hybrid DFT (HSE06) gives GaSnNbO6 [No. 113] a theoretical min. direct gap of 3.90 eV, a mass per unit volume of 6.22 g/cm3 and a decomposition energy ΔE_d (compound minus competing phases) of 57 meV per atom.
hybrid DFT (HSE06) predicts that Na2Ba3Zr(PO4)4 [P-3] has a theoretical min. direct gap of 4.08 eV.
HSE06+D3 gives Ga2SeS [No. 186] a theoretical min. direct gap of 2.18 eV, a mass per unit volume of 4.67 g/cm3 and a decomposition energy ΔE_d (compound minus competing phases) of 12 meV per atom.
HSEsol predicts that Zr5Pt2Au3In3Sn2 [Imm2] has a theoretical min. direct gap of 0.90 eV, a theoretical E_g^SOC of 0.77 eV, a mass per unit volume of 10.38 g/cm3 and a decomposition energy ΔE_d (compound minus competing phases) of 15 meV per atom.
hybrid DFT (HSE06) predicts that GeSi3C4 [No. 26] has a theoretical min. direct gap of 3.53 eV, a mass per unit volume of 3.99 g/cm3 and a decomposition energy ΔE_d (compound minus competing phases) of 107 meV per atom.
hybrid DFT (HSE06) gives Re2SeS3 [No. 2] a theoretical min. direct gap of 1.46 eV.
r2SCAN+rVV10 predicts that CdI2-type germanium diiodide has a theoretical min. direct gap of 2.22 eV. Experiment gives GeI2 (P-3m1) a band gap of 2.59 eV (optical measurement).
r2SCAN+rVV10 gives AgAlSnSe4 [No. 82] a theoretical min. direct gap of 1.55 eV.
hybrid DFT (HSE06) gives RaPo [Fm-3m] a theoretical min. direct gap of 2.21 eV.
r2SCANh gives BaAu2SiTe4 [No. 23] a theoretical min. direct gap of 1.05 eV, a mass per unit volume of 6.58 g/cm3 and a decomposition energy ΔE_d (compound minus competing phases) of 0 meV per atom.
DFT (r2SCAN) gives MgAl3GeN5 [No. 4] a theoretical min. direct gap of 4.13 eV.
hybrid DFT (HSE06) gives scandium niobate [No. 109] a theoretical min. direct gap of 4.36 eV and a theoretical E_g^SOC of 4.18 eV. When ScNbO4 (monoclinic wolframite-type, P2/c) is measured, the band gap is 4.8 eV (powder, UV-vis diffuse reflectance).
hybrid DFT (HSE06) predicts that Li12B2P3O4(PO4)3 [P21] has a theoretical min. direct gap of 2.60 eV.
hybrid DFT (HSE06) gives actinium nitride [No. 186] a theoretical min. direct gap of 1.56 eV.
hybrid DFT (HSE06) predicts that RbKGa2O4 [No. 61] has a theoretical min. direct gap of 4.86 eV.
r2SCANh predicts that CuScS2 [No. 156] has a theoretical min. direct gap of 2.47 eV, a mass per unit volume of 3.94 g/cm3 and a decomposition energy ΔE_d (compound minus competing phases) of -28 meV per atom. Experimentally, it has a smallest direct gap of 2.3 eV (optical absorption).
DFT (r2SCAN) gives BaCu2TiTe4 [No. 152] a theoretical min. direct gap of 1.00 eV.
PBE0 predicts that Li6TaTe4I3 [R3] has a theoretical min. direct gap of 3.45 eV, a mass per unit volume of 4.08 g/cm3 and a decomposition energy ΔE_d (compound minus competing phases) of 68 meV per atom.
hybrid DFT (HSE06) predicts that TiNbVO6 [No. 12] has a theoretical min. direct gap of 2.60 eV.
hybrid DFT (HSE06) predicts that Ta2Fe4GaAl [No. 123] has a theoretical min. direct gap of 1.78 eV.
r2SCAN+U predicts that LaCu2O4 [No. 15] has a theoretical min. direct gap of 0.43 eV.
hybrid DFT (HSE06) predicts that CaCd3O4 [No. 221] has a theoretical min. direct gap of 2.49 eV.
DFT (r2SCAN) gives GeSiC2 [No. 156] a theoretical min. direct gap of 4.17 eV.
hybrid DFT (HSE06) gives AgHg2PO4 [No. 55] a theoretical min. direct gap of 2.35 eV and a theoretical E_g^SOC of 2.37 eV.